{"formula": "orthorhombic intermetallic Rh5Sn3", "sg": "Cmmm", "case": "In substituting for Sn (8-fold site), 1/12 substitution", "xc": "DFT (r2SCAN)", "lattice constant a [Å]": 7.337, "lattice constant b [Å]": 8.400, "lattice constant c [Å]": 4.141, "mean distance from the doped site to its 8 nearest neighbours [Å]": 2.728, "change in volume per atom [%]": -0.120}
{"formula": "hexagonal tungsten disilicide", "case": "Pd substituting for W, 1/9 substitution", "xc": "DFT (r2SCAN)", "lattice constant a [Å]": 4.604, "lattice constant c [Å]": 6.602, "mean distance from the doped site to its 10 nearest neighbours [Å]": 2.649, "change in volume per atom [%]": 1.297}
{"formula": "rhombohedral Pb2AsI", "sg": "R3m", "case": "Sn substituting for As, 1/7 substitution", "xc": "DFT (r2SCAN)", "lattice constant a [Å]": 4.390, "lattice constant c [Å]": 24.67, "mean distance from the doped site to its 6 nearest neighbours [Å]": 3.088, "change in volume per atom [%]": 1.124}
{"formula": "rhombohedral potassium gold germanide (K4Au7Ge2)", "sg": "R-3m", "case": "Al substituting for Ge, 1/4 substitution", "xc": "DFT (r2SCAN)", "lattice constant a [Å]": 6.514, "lattice constant c [Å]": 28.12, "mean distance from the doped site to its 4 nearest neighbours [Å]": 2.471, "change in volume per atom [%]": 0.506}
{"formula": "tetragonal calcium rhodium phosphide (CaRh2P2)", "sg": "I4/mmm", "xc": "DFT (r2SCAN)", "lattice constant a [Å]": 4.014, "lattice constant c [Å]": 9.671, "expt.": "a = 4.018, c = 9.655 Å (ThCr2Si2-type collapsed tetragonal, single crystal, X-ray diffraction)"}
{"formula": "trigonal Ga7AlSe6S2", "sg": "P3m1", "xc": "r²SCAN+D3(BJ)", "lattice constant a [Å]": 3.709, "lattice constant c [Å]": 31.93}
{"formula": "tetragonal intermetallic La5Cu2Bi", "sg": "I4/mcm", "case": "Y substituting for La (12-fold site), 1/20 substitution", "xc": "DFT (r2SCAN)", "lattice constant a [Å]": 8.414, "lattice constant c [Å]": 13.51, "mean distance from the doped site to its 12 nearest neighbours [Å]": 3.527, "change in volume per atom [%]": -0.527}
{"formula": "monoclinic strontium nickel tin silicide (Sr2Ni2SnSi3)", "sg": "Cm", "xc": "DFT (r2SCAN)", "lattice constant a [Å]": 8.831, "lattice constant b [Å]": 8.337, "lattice constant c [Å]": 8.858, "density [g/cm³]": 5.211, "mean distance to the nearest neighbour [Å]": 2.573, "β of the conventional cell [°]": 104.4}
{"formula": "orthorhombic V2Mo2Ge3Si5", "sg": "Amm2", "xc": "DFT (r2SCAN)", "lattice constant a [Å]": 9.095, "lattice constant b [Å]": 4.550, "lattice constant c [Å]": 7.918}
{"formula": "hexagonal intermetallic NbMoCo4", "sg": "P-6m2", "xc": "DFT (r2SCAN)", "lattice constant a [Å]": 4.674, "lattice constant c [Å]": 7.646}
{"formula": "trigonal scandium indium nitride (ScIn2N3)", "sg": "P-3m1", "case": "Ti substituting for Sc, 1/4 substitution", "xc": "DFT (r2SCAN)", "lattice constant a [Å]": 3.258, "lattice constant c [Å]": 7.901, "mean distance from the doped site to its 6 nearest neighbours [Å]": 2.227, "change in volume per atom [%]": -0.751}
{"formula": "hexagonal Ba3Sb2P", "sg": "P-62m", "case": "Sn substituting for Sb, x_Sn = 25%", "xc": "DFT (r2SCAN)", "lattice constant a [Å]": 9.028, "lattice constant c [Å]": 6.848, "mean distance from the doped site to its nearest neighbour [Å]": 2.863, "change in volume per atom [%]": 0.707}
{"formula": "Bi2Sb4Se3Te6", "sg": "P3m1", "xc": "r²SCAN+D3(BJ)", "lattice constant a [Å]": 4.237, "lattice constant c [Å]": 30.36}
{"formula": "α-FeMoO4", "sg": "C2/m", "xc": "DFT (r2SCAN)", "lattice constant a [Å]": 9.660, "lattice constant b [Å]": 8.843, "lattice constant c [Å]": 7.619, "β of the conventional cell [°]": 113.7, "expt.": "FeMoO4 (C2/m): a = 10.29, b = 9.37, c = 7.1 Å (nanostructure, powder X-ray diffraction, on the paper's own axes)"}
{"formula": "TiRh3", "sg": "Pm-3m", "case": "Zr substituting for Ti, 25% Zr", "xc": "DFT (r2SCAN)", "lattice constant a [Å]": 3.849, "mean distance from the doped site to its 12 nearest neighbours [Å]": 2.762, "change in volume per atom [%]": 2.285}
{"formula": "trigonal intermetallic Au3Ag3In2", "sg": "P3m1", "xc": "DFT (r2SCAN)", "lattice constant a [Å]": 2.984, "lattice constant c [Å]": 20.18}
{"formula": "hexagonal Ti6CSb2", "sg": "P-62m", "case": "B substituting for C, 1/6 substitution", "xc": "DFT (r2SCAN)", "lattice constant a [Å]": 6.977, "lattice constant c [Å]": 3.466, "mean distance from the doped site to its 9 nearest neighbours [Å]": 2.450, "change in volume per atom [%]": 0.519}
{"formula": "1T-niobium disulfide", "sg": "P-3m1", "case": "N substituting for S, 1/18 substitution", "xc": "r²SCAN+D3(BJ)", "lattice constant a [Å]": 3.369, "lattice constant c [Å]": 5.883, "mean distance from the doped site to its 3 nearest neighbours [Å]": 2.000, "change in volume per atom [%]": 0.071}
{"formula": "hexagonal intermetallic Pt3In2", "sg": "P63/mmc", "case": "Ga substituting for Pt, 1/24 substitution", "xc": "DFT (r2SCAN)", "lattice constant a [Å]": 5.606, "lattice constant c [Å]": 13.98, "mean distance from the doped site to its 11 nearest neighbours [Å]": 2.891, "change in volume per atom [%]": 0.599}
{"formula": "wolframite-type GaTaO4", "sg": "P2/c", "case": "Li substituting for Ga, 1 in 4", "xc": "DFT (r2SCAN)", "lattice constant a [Å]": 4.577, "lattice constant b [Å]": 5.666, "lattice constant c [Å]": 4.998, "mean distance from the doped site to its 6 nearest neighbours [Å]": 2.099, "change in volume per atom [%]": 1.897}
{"formula": "half-Heusler NiMnSb", "sg": "F-43m", "xc": "DFT (PBEsol)", "lattice constant a [Å]": 5.819, "density [g/cm³]": 7.933, "mean distance to the nearest neighbour [Å]": 2.520, "shortest distance between two atoms [Å]": 2.520, "expt.": "a = 5.929 Å, density = 7530 kg/m³ (C1_b half-Heusler)"}
{"formula": "tetragonal intermetallic Ba4ZnIn2", "sg": "I4/mmm", "case": "Ga substituting for Zn, 1/4 substitution", "xc": "DFT (r2SCAN)", "lattice constant a [Å]": 8.461, "lattice constant c [Å]": 8.279, "mean distance from the doped site to its 8 nearest neighbours [Å]": 3.603, "change in volume per atom [%]": -0.045}
{"formula": "tetragonal SrCuO2", "case": "Al substituting for Cu, x_Al = 25%", "xc": "DFT (r2SCAN)", "lattice constant a [Å]": 3.937, "lattice constant c [Å]": 3.418, "mean distance from the doped site to its 4 nearest neighbours [Å]": 1.833, "change in volume per atom [%]": 0.665}
{"formula": "KZn2BO3Br2", "sg": "R32", "xc": "hybrid DFT (HSE06)", "lattice constant a [Å]": 4.976, "lattice constant c [Å]": 28.75, "expt.": "a = 4.962, c = 28.199 Å (293 K, X-ray diffraction)"}
{"formula": "monazite-type LaAsO4", "sg": "P21/c", "xc": "hybrid DFT (HSE06)", "lattice constant a [Å]": 6.781, "lattice constant b [Å]": 7.236, "lattice constant c [Å]": 8.427, "β of the conventional cell [°]": 126.2, "expt.": "b = 7.21 Å (X-ray diffraction, on the paper's own axes)"}
{"formula": "tetragonal gold germanide (Au8Ge)", "sg": "I4/mmm", "xc": "DFT (r2SCAN)", "lattice constant a [Å]": 8.788, "lattice constant c [Å]": 4.106, "density [g/cm³]": 17.26, "mean distance to the nearest neighbour [Å]": 2.912, "shortest distance between two atoms [Å]": 2.909}
{"formula": "triclinic lanthanum rhodium carbide (La3RhC4)", "sg": "P-1", "xc": "DFT (PBEsol)", "lattice constant a [Å]": 3.796, "lattice constant b [Å]": 4.336, "lattice constant c [Å]": 8.675, "density [g/cm³]": 6.846, "mean distance to the nearest neighbour [Å]": 1.902, "mean distance from Rh to its 2 nearest neighbours [Å]": 1.977}
{"formula": "triclinic intermetallic NiAu5In4", "sg": "P-1", "xc": "DFT (r2SCAN)", "remark": "doubtful: the k-mesh, or the interpolation on it, may be too coarse", "lattice constant a [Å]": 3.935, "lattice constant c [Å]": 9.796}
{"formula": "tetragonal intermetallic NbRu2Ni", "sg": "P4/mmm", "xc": "DFT (r2SCAN)", "lattice constant a [Å]": 3.836, "lattice constant c [Å]": 3.722}
{"formula": "tetragonal lead silicide (PbSi3)", "sg": "P-4m2", "case": "Ga substituting for Pb, 1/8 substitution", "xc": "DFT (r2SCAN)", "lattice constant a [Å]": 4.038, "lattice constant c [Å]": 5.849, "mean distance from the doped site to its 4 nearest neighbours [Å]": 2.411, "change in volume per atom [%]": -1.935}
{"formula": "FeIr2Zn", "sg": "P4/mmm", "case": "Cd substituting for Zn, 1 in 8", "xc": "DFT (PBEsol)", "lattice constant a [Å]": 2.717, "lattice constant c [Å]": 7.192, "mean distance from the doped site to its 12 nearest neighbours [Å]": 2.751, "change in volume per atom [%]": 1.314}
{"formula": "tetragonal zirconium niobium cobalt silicide (ZrNbCoSi2)", "sg": "I-4m2", "case": "Fe substituting for Co, 1/5 substitution", "xc": "DFT (r2SCAN)", "lattice constant a [Å]": 3.813, "lattice constant c [Å]": 10.99, "mean distance from the doped site to its 8 nearest neighbours [Å]": 2.603, "change in volume per atom [%]": 0.387}